Computed values

## LiSiBO4 (I-4)
DD-r²SCANH results
DD-r2SCANH minimum direct gap minus fundamental gap: 0.52 eV

## Th3Ni3Sb4 (I-43d, No. 220)
DFT (r2SCAN) results
bulk elastic modulus: 112 GPa

## Re3TcC2 (Pmc21)
DFT (r2SCAN) results
bulk elastic modulus: 410 GPa

## YRu2P2 (I4/mmm, No. 139)
DFT (r2SCAN) results
formation energy: -1.13 eV per atom

## ordered Ba0.5Sr0.5SnS2 (Pc, No. 7)
hybrid DFT (HSE06) results
theoretical direct gap E_g^dir: 2.30 eV
theoretical band gap with SOC: 2.09 eV

## Zn3N2 (Ia-3), no spin
DFT (r2SCAN) results
formation energy: -0.03 eV per atom
lab value: Zn3N2 (Ia-3): formation enthalpy = -5.4 kcal/mol, or -0.0468 eV/atom (298.15 K)

## diboron trisulfide (Cc, No. 9), (010)-oriented surface
DFT (r2SCAN) results
surface energy γ: 0.15 J/m²

## Sc9Ti2Ta2C11 (P-1, No. 2)
DFT (r2SCAN) results
bulk elastic modulus: 141 GPa

## ordered Mg0.5Zn0.5SiN2 (Pc, No. 7), (210)-oriented surface
DFT (r2SCAN) results
surface energy γ: 2.30 J/m²

## rock salt scandium antimonide, (100)-oriented surface, slab: large
the study of adsorption in HSE06+D4 (starting from r²SCAN's structures) results
adsorption energy of oxygen from HSE06 with the D4 dispersion correction: -0.15 eV

## MgAl2Te4 (Pna21, No. 33)
r²SCAN+rVV10 results
density: 4.31 g/cm³
energy relative to competing phases: 11 meV/atom
cohesion energy: 3.44 eV per atom

## BaZr3N4 (R-3m, No. 166)
DFT (r2SCAN) results
density: 6.99 g/cm³
cohesion energy: 6.46 eV per atom
D(E_F): 0.274 per eV per atom

## Co2GeSb3 (Pm, No. 6)
DFT (r2SCAN) results
density: 8.10 g/cm³
energy relative to competing phases: 117 meV/atom
cohesion energy: 3.49 eV per atom
D(E_F): 0.13 per eV per atom

## Sr9O8S (P-3m1)
DFT (r2SCAN) results
atomic volume: 18.1 Å³/atom

## BaNi2Al9 (P6/mmm, No. 191)
DFT (r2SCAN) results
atomic volume: 17.8 Å³/atom

## LiTlBaMg(PO4)2(SO4) (P-3, No. 147)
r²SCAN+rVV10 results
modulus of rigidity (G): 30 GPa
Young's modulus (Y): 80 GPa

## Sc3MgCu8 (P3m1), (01-11) surface
DFT (r2SCAN) results
surface energy γ: 1.63 J/m²

## Ba4Mn4CrO3(PO4)(P2O7)3 (P1)
r²SCAN+U results
theoretical band gap with SOC: 0.99 eV

## Ba3Sc2HfO8 (P4/mmm, No. 123)
DFT (r2SCAN) results
density: 6.26 g/cm³
energy relative to competing phases: 31 meV/atom
cohesion energy: 6.58 eV per atom

## LiAuSc6I12 (R-3, No. 148), (21-31)-oriented surface
r²SCAN+rVV10 results
surface energy γ: 0.29 J/m²

## Sc2IrO6 (P42/mnm, No. 136)
hybrid DFT (HSE06) results
theoretical direct gap E_g^dir: 1.58 eV

## V5Mn4Fe2 (R-3m)
DFT (r2SCAN) results
atomic volume: 13.0 Å³/atom

## SiOS3 (P31, No. 144)
DFT (r2SCAN) results
modulus of rigidity (G): 3 GPa
Young's modulus (Y): 7 GPa

## Sr2PN3 (Cmce)
r²SCAN+rVV10 results
density: 4.81 g/cm³
energy relative to competing phases: -181 meV/atom
cohesion energy: 4.92 eV per atom

## orthorhombic tungsten telluride
r²SCAN+rVV10 results
atomic volume: 26.3 Å³/atom

## AgCu2AsS4 (I-4, No. 82)
hybrid DFT (HSE06) results
formation energy: -0.23 eV per atom

## Ni5Al3Si5 (R3m)
DFT (r2SCAN) results
density: 5.17 g/cm³
cohesion energy: 4.91 eV per atom
D(E_F): 0.157 per eV per atom

## MgPt (P4/mmm, No. 123), (101)-oriented surface, slab: large
DFT (r2SCAN) results
r²SCAN ΔE_ads(H): -0.64 eV
CO adsorption energy (r2SCAN): -1.53 eV
difference in adsorption energy (H minus CO) at the r2SCAN level: 0.89 eV

## HfWC2 (P63/mmc)
DFT (r2SCAN) results
theoretical band gap: 0.00 eV

## ordered W0.5Mo0.5O3 (P-1, No. 2)
DFT (r2SCAN) results
magnetization M: 0.00 Bohr magnetons per atom

## indium(III) oxide (R-3, No. 148)
DFT (r2SCAN) results
atomic volume: 13.2 Å³/atom
lab value: In2O3 (R-3c): volume = 12.61 Å³/atom (diffraction)

## Ti4WGe3 (I4/mcm, No. 140), (001)-oriented surface
DFT (r2SCAN) results
work function φ: 3.90 eV